First-principles data

r²SCAN0 run on cubic Laves phase Al₂La [Fd3̄m] finished: elastic stiffness coefficient c33 = 156 GPa, elastic stiffness coefficient c44 = 42.1 GPa, elastic stiffness coefficient c66 = 42.1 GPa
BEEF-vdW run on chalcopyrite AgGaSe₂ finished: elastic stiffness coefficient c33 = 53.5 GPa, elastic stiffness coefficient c44 = 19.1 GPa, elastic stiffness coefficient c66 = 22.2 GPa; vs expt.: C33 70.7 GPa (inelastic neutron scattering), C44 21.2 GPa (inelastic neutron scattering), C66 24.7 GPa (inelastic neutron scattering)
r2SCAN meta-GGA run on CaZn₂ [Imma] finished: elastic stiffness coefficient c33 = 73.6 GPa, elastic stiffness coefficient c44 = 24.2 GPa, elastic stiffness coefficient c66 = 18.0 GPa
B3LYP run on Bi₂PbS₄ [Pnma] (remark: it relaxed far from the starting structure) finished: elastic stiffness coefficient c33 = 63.2 GPa, elastic stiffness coefficient c44 = 16.1 GPa, elastic stiffness coefficient c66 = 3.1 GPa
HSEsol run on CaCu5-type LaNi₅ finished: elastic stiffness coefficient c33 = 240 GPa, elastic stiffness coefficient c44 = 59.2 GPa, elastic stiffness coefficient c66 = 46.4 GPa; vs expt.: C33 230 GPa (hexagonal), C44 59.9 GPa (hexagonal)
DFT (PBEsol) run on skutterudite As₃Rh finished: elastic stiffness coefficient c33 = 246 GPa, elastic stiffness coefficient c44 = 74.2 GPa, elastic stiffness coefficient c66 = 74.2 GPa
r²SCAN+rVV10 run on LiYF4 [I41/a] finished: elastic stiffness coefficient c33 = 177 GPa, elastic stiffness coefficient c44 = 41.0 GPa, elastic stiffness coefficient c66 = 22.4 GPa; vs expt.: C33 156 GPa (single crystal), C44 40.6 GPa (ultrasonic), C66 17.7 GPa (single crystal)
vdW-DF3-opt2 run on α-Bi₂Te₃ finished: elastic stiffness coefficient c33 = 34.8 GPa, elastic stiffness coefficient c44 = 24.7 GPa, elastic stiffness coefficient c66 = 24.8 GPa; vs expt.: C33 47.68 GPa (single crystal, 300 K), C44 25 GPa (Brillouin scattering near the c axis), C66 23.35 GPa (single crystal, 300 K, sound velocity)